## LiMgZrAu (space group F-43m)
GGA-PBEsol results
formation energy: -0.4 eV per atom

## AgIn2 (space group P4/nmm)
r2SCAN+SOC results
remark: doubtful: it includes the strain energy of another functional's geometry
formation energy: 0.0 eV per atom

## HgIn4As4O (space group R3m)
r²SCAN results
formation energy: -0.4 eV per atom

## Sr3LaY3O9 (space group R3)
MACE-MPA-0+D3(BJ) (machine-learned potential) results
formation energy: -3.4 eV per atom

## YPtZnAl2 (space group I4mm)
GGA-PBEsol results
formation energy: -0.8 eV per atom

## Ba2SrRe2O8 (space group R-3m)
GGA-PBEsol results
remark: not the ground state
formation energy: -2.1 eV per atom

## ordered PbGe0.4Si0.6 (space group R3m)
GGA-PBEsol results
formation energy: 0.3 eV per atom

## Pt2AgCu5 (space group I4/mmm)
PET-OMAD-S (machine-learned potential) results
formation energy: -0.1 eV per atom

## ScGaAl (space group P-6m2)
MS1 results
formation energy: -0.6 eV per atom

## La2Rh3Pt (space group R-3m)
HSE results
formation energy: -0.9 eV per atom

## CoPdCu (space group Imm2)
GGA-PBEsol results
formation energy: 0.1 eV per atom

## YSc2Pd3 (space group P4/mmm)
r2SCAN-L results
remark: doubtful: it includes the strain energy of another functional's geometry
formation energy: -0.8 eV per atom

## Pb6CdSe7 (space group I4/mmm)
r²SCAN results
formation energy: -0.7 eV per atom

## InAlB2Sb4 (space group Pmm2)
r2SCAN+SOC results
formation energy: 0.3 eV per atom

## AgInZrTe3 (space group P21/m)
GGA-PBEsol results
formation energy: -0.5 eV per atom

## MgHfAg4 (space group Cmmm)
SevenNet-l3i5 (machine-learned potential) results
formation energy: -0.1 eV per atom

## Ba2TlTaO6 (space group Fm-3m)
GGA-PBEsol results
formation energy: -2.5 eV per atom

## SrCdSi (space group I-4m2)
HSE results
formation energy: -0.3 eV per atom

## orthorhombic perovskite strontium zirconium trioxide (space group Pnma)
DFT-LDA results
remark: doubtful: it includes the strain energy of another functional's geometry
formation energy: -3.7 eV per atom
measured: formation enthalpy = -1768 kJ/mol, or -3.664 eV/atom (orthorhombic perovskite, powder, 298.15 K, emf third-law analysis combined with binary oxide data)

## CdZn3SeS3 (space group Amm2)
PET-MAD-S 1.6 (machine-learned potential) results
formation energy: -0.9 eV per atom

## Cs2CaICl3 (space group Immm)
GGA-PBEsol results
formation energy: -2.1 eV per atom

## beta-dimagnesium diphosphate (space group C2/m)
MACE-MPA-0 (machine-learned potential) results
formation energy: -2.7 eV per atom

## Cs2PbI4 (space group C2/m)
r2SCAN+SOC results
remark: doubtful: it includes the strain energy of another functional's geometry
formation energy: -1.5 eV per atom

## Sc2Au3Zn (space group P-3m1)
HSE results
formation energy: -0.7 eV per atom

## Sc2LaNi (space group P4mm)
HSE results
remark: doubtful: it includes the strain energy of another functional's geometry
formation energy: -0.1 eV per atom

## Cu2In2SeSTe2 (space group C2)
HSE results
formation energy: -0.5 eV per atom

## Sr2AgAuO4 (space group C2/m)
HSE results
formation energy: -1.5 eV per atom

## RhZn2Al (space group I-4m2)
GGA-PBEsol results
formation energy: -0.5 eV per atom

## TaNi (space group P4/mmm)
r²SCAN results
formation energy: -0.1 eV per atom

## Mg2Cd3S5 (space group R-3m)
r²SCAN results
formation energy: -1.1 eV per atom

## La2Zr2O7 (lanthanum zirconium oxide) (space group C2/m)
r²SCAN results
formation energy: -3.7 eV per atom
measured: La2Zr2O7 (Fd-3m): formation enthalpy = -4102 kJ/mol, or -3.865 eV/atom (powder, 298 K, high-temperature oxide melt drop solution calorimetry)

## PtNiAl2 (space group Fm-3m)
GGA-PBEsol results
formation energy: -0.8 eV per atom